DFT results

orthorhombic CaGeO3 perovskite, (001) face, 5.3 Å thin film
functional: HSE
theoretical E_gap: 4.1 eV

2H-AgAlO2
functional: PET-MAD-S 1.6 (machine-learned potential)
atomic volume: 11 Å^3/atom
experimental value: volume 11.09 Å³/atom (diffraction)

SrIr2As2 (I4/mmm), (100) face, 8.1 Å thin film
functional: r²SCAN
work function Φ: 3.8 eV

Pt2NiIn4 (R-3m), (10-11) surface, 10.9 Å film
functional: LDA
work function Φ: 4.2 eV

Zr6InC (R-3), (11-20) face, 4.3 Å thin film
functional: HSE
electronic density of states near the Fermi level (within about 0.2 eV): 0.730 states/eV per atom

Cs2HfBr5I (I4mm)
functional: GGA-PBEsol
remark: doubtful
average electron effective mass: 1.28 m_e

WFe2Ni (I-4m2), (100) face, 7.2 Å thin film
functional: optB86b-vdW
work function Φ: 4.9 eV

La2Cu4Ga3Sn (P-4m2), neutral Sn-on-Ga antisite (4-fold site), 30-atom cell
functional: HISS
electronic density of states near the Fermi level (within about 0.4 eV): 0.403 states/eV per atom

TaSe2, tantalum-site niobium (NbTa) in a sheet, substituted fraction x = 1/12
functional: HSE
remark: doubtful: it includes the strain energy of another functional's geometry
substitution energy: -0.7 eV

TlHBr2, thin (100)-oriented layer, approximately 7 Å thick, indexed in the ordered unit cell, with I on the outermost Br sites
functional: HSE
E_vac − E_CBM: 2.9 eV

In6GaAlN8 (Cm), neutral nitrogen vacancy (VN) (site 3 of 8), 32-atom supercell, referenced to the pure elements
functional: r²SCAN
formation energy: 3.1 eV

La5As4S (Fmmm), Al substituting for As (site 1 of 2), 1 in 12
functional: HSE
electronic density of states near the Fermi level (within about 0.4 eV): 0.223 states/eV per atom

TaAsTe (Immm), (001) face, 12.9 Å thin film
functional: HSE
work function Φ: 4.9 eV

RuRh2Pt6 (C2/m)
functional: HSE
theoretical E_gap: 0.0 eV

Sc2Se3 (R-3m)
functional: rVV10
softest optical mode frequency at q = 0 (negative if unstable): 61.15 cm⁻¹

Ti4Ru5Al (P4/mmm)
functional: HSE
formation energy from the elements: -1.0 eV/atom

In2Al3P2As3 (Imm2)
functional: r²SCAN
hole effective mass m_h* harmonically averaged over directions: 0.261 m_e

BaPtSi3 (I4mm)
functional: r²SCAN+rVV10
electronic density of states near the Fermi level (within about 0.4 eV): 0.310 states/eV per atom

IrRhPd (P-3m1), (10-10) face, 9.4 Å thin film
functional: LDA
work function Φ: 5.3 eV

Hf2MoGa5 (I4/mmm), neutral gallium vacancy (VGa) (next to 6 Ga, 4 Hf and 2 Mo), 32-atom supercell, referenced to the pure elements
functional: PET-MAD-S 1.6 (machine-learned potential)
formation energy: 1.3 eV

BaPd2Cu3 (P6/mmm), palladium-site gold (AuPd), substituted fraction x = 1/12
functional: r²SCAN
electronic density of states near the Fermi level (within about 0.4 eV): 0.281 states/eV per atom

Ta2Mo2C3 (C2/m)
functional: HSE
remark: doubtful: it includes the strain energy of another functional's geometry
formation energy from the elements: -0.5 eV/atom

YNi4Sn6 (I-42m)
functional: r²SCAN
electronic density of states near the Fermi level (within about 0.4 eV): 0.523 states/eV per atom

LaIrSiN (P4/nmm), nitrogen-site phosphorus (PN), substituted fraction x = 1/8
functional: GGA-PBEsol
electronic density of states near the Fermi level (within about 0.4 eV): 0.314 states/eV per atom

V15Pt (Pm-3m), neutral hydrogen interstitial defect (H(i)), periodic cell with 32 atoms
functional: optB88-vdW
electronic density of states near the Fermi level (within about 0.4 eV): 1.270 states/eV per atom

Hf2Cr3Si (P63/mmc), hafnium-site lanthanum (LaHf), substituted fraction x = 1/12
functional: AM05
remark: doubtful: it includes the strain energy of another functional's geometry
substitution energy: 2.5 eV

MnCoPdAu6 (Cm)
functional: rVV10
electronic density of states near the Fermi level (within about 0.4 eV): 0.591 states/eV per atom
spin polarization around the Fermi energy: -46.46 %
maximum site-projected spin moment: 3.893 Bohr magnetons

Sc2ZrN2 (R-3m), (11-20) face, 9.6 Å thin film
functional: r²SCAN
surface formation energy: 2.2 J m⁻²

Hf4ZrSTe9, neutral tellurium vacancy (VTe) (site 7 of 9) in a sheet, periodic cell with 30 atoms
functional: HSE
theoretical highest occupied to lowest unoccupied eigenvalue gap: 0.000 eV

V2AlC (R3m)
functional: TM
remark: doubtful: it includes the strain energy of another functional's geometry
formation energy from the elements: -0.6 eV/atom
experimental value: V2AlC (P63/mmc): formation enthalpy -188 kJ/mol (give or take 0.037, at 298 K, from a reaction's equilibrium temperature)

ScAl2Si (I-4m2), (100) face, 3.9 Å thin film
functional: GGA-PBEsol
surface formation energy: 1.4 J m⁻²

In2SnO5 (Cmcm), (001) face, 15.7 Å thin film
functional: HSE
theoretical direct band gap: 2.958 eV